* Y2Cu2O5 [Pnma]: r2SCAN+U net magnetic moment μ 0.00 Bohr magnetons per atom
* cubic Co4Cu3CaO12 [Im-3, #204]: r2SCAN average volume per atom 8.8 Å³ per atom
* tetragonal ZnMnGe [P4/nmm, #129]: r2SCAN enthalpy of formation -0.08 eV per atom
* calcite-type ScBO3: diffusion Monte Carlo on cohesion (with LDA's fixed nodes, against r2SCAN) DMC correction to the cohesive energy -0.03 eV per atom
* tetragonal PaLi3O4 [I4/mmm, #139]: r2SCAN calculated energy gap 3.37 eV
* monoclinic CoGeO3 [C2/c, #15]: r2SCAN mass density 5.43 g/cm³, ΔE vs. competing phases 30 meV per atom, cohesive energy E_c 4.96 eV per atom
* cubic Ta2Ca2O6F [Fd-3m, #227]: r2SCAN mass density 6.71 g/cm³, ΔE vs. competing phases 77 meV per atom, cohesive energy E_c 6.76 eV per atom, DOS at the Fermi level 0.14 per eV per atom
* hexagonal W4Hf9As [P63/mmc, #194]: r2SCAN mass density 14.17 g/cm³, ΔE vs. competing phases -3 meV per atom, cohesive energy E_c 6.85 eV per atom, DOS at the Fermi level 0.55 per eV per atom
* ZrCuSiAs [P4/nmm], (102) surface: r2SCAN vacuum work function 4.18 eV
* triclinic Nb2LiO5 [P1, #1]: r2SCAN average volume per atom 11.6 Å³ per atom
* tetragonal CuBa2TeO6 [I4/mmm, #139]: HSE06 calculated energy gap 2.97 eV
* orthoferrite FeSmO3, (121)-oriented surface: r2SCAN surface formation energy 1.26 J m-2
* tetragonal SnHgLi2Se4 [I-42m, #121], (112)-oriented surface: r2SCAN+rVV10 surface formation energy 0.57 J m-2
* tetragonal InCuTe2 [I-42d, #122]: r2SCAN+rVV10 average volume per atom 29.9 Å³ per atom [lab value: volume 29.33 Å³/atom (diffraction)]
* orthorhombic Ru3Y2Ge5 [Ibam, #72]: r2SCAN+rVV10 B_0 153 GPa
* WCr22C6 [Fm-3m]: r2SCAN mass density 7.54 g/cm³, ΔE vs. competing phases 137 meV per atom, cohesive energy E_c 4.37 eV per atom, DOS at the Fermi level 0.59 per eV per atom
* orthorhombic NiErSi [Pnma, #62]: r2SCAN enthalpy of formation -0.88 eV per atom
* La2Mn3Cu9As7 [P-6]: PBEsol+DMFT at 600 K with a fixed double counting, paramagnetic DMFT gap in the paramagnetic phase 0.0 eV, largest single-axis instantaneous local moment from dynamical mean-field theory 3.92 Bohr magnetons, maximum persistent local magnetic moment along one axis in the paramagnetic state (DMFT) 3.82 Bohr magnetons
* tetragonal Co2K3F7 [I4/mmm, #139]: r2SCAN calculated direct gap E_g^dir 1.72 eV
* rhombohedral Sc5As4Te [R-3m, #166]: r2SCAN B_0 86 GPa
* α-GaN: r2SCAN+rVV10 B_0 201 GPa [lab value: bulk modulus 187 GPa (wurtzite, high-pressure X-ray diffraction)]
* MnAl2Si [P63/mmc]: OFR2 average volume per atom 13.5 Å³ per atom
* orthorhombic Mn2SiB2 [Cmmm, #65]: PBEsol+DMFT at 600 K with a fixed double counting, paramagnetic DMFT gap in the paramagnetic phase 0.0 eV, DMFT mass renormalization 2.67, DMFT electronic specific heat coefficient per formula unit 47.0 mJ/(mol K²), largest single-axis instantaneous local moment from dynamical mean-field theory 2.10 Bohr magnetons, long-lived local magnetic moment (DMFT) 0.98 Bohr magnetons
* defect chalcopyrite Ga2MgSe4: the Wannier-Mott model (on r2SCAN's masses and permittivity) (remark: by the Wannier-Mott model) calculated excitonic binding energy entering the optical bandgap 0.06 eV
* orthorhombic Ba4AsS2 [Cmcm, #63]: r2SCAN B_0 33 GPa
* LiSiB [P63mc], (10-10) surface: r2SCAN vacuum work function 2.34 eV
* monoclinic Na3BN2 [P21/c, #14]: r2SCAN mass density 2.19 g/cm³, ΔE vs. competing phases -151 meV per atom, cohesive energy E_c 3.81 eV per atom [lab value: density 2.15 g/cm³ (monoclinic, X-ray density from lattice parameters)]
* monoclinic BiSrO3: PET-MAD corrected by r2SCAN, by classical dynamics at 300 K linear thermal expansion coefficient at 300 K from molecular dynamics with a DFT-corrected potential 13.6 ×10⁻⁶ K⁻¹
* monoclinic Ti3Bi4O12 [Cc, #9]: r2SCAN+U average volume per atom 12.9 Å³ per atom [lab value: Ti3Bi4O12 (Fmmm): volume 12.97 Å³/atom (diffraction)]
* chalcopyrite ZnGeP2 [I-42d]: r2SCAN calculated direct gap E_g^dir 1.63 eV [lab value: smallest direct gap 2.34 eV (300 K, reflectance spectra)]
* YMoF6 [R-3], (01-12) surface: r2SCAN surface formation energy 0.67 J m-2
* orthorhombic PuMgO4 [Cmmm, #65]: r2SCAN shear modulus of elasticity 64 GPa, Young's modulus 166 GPa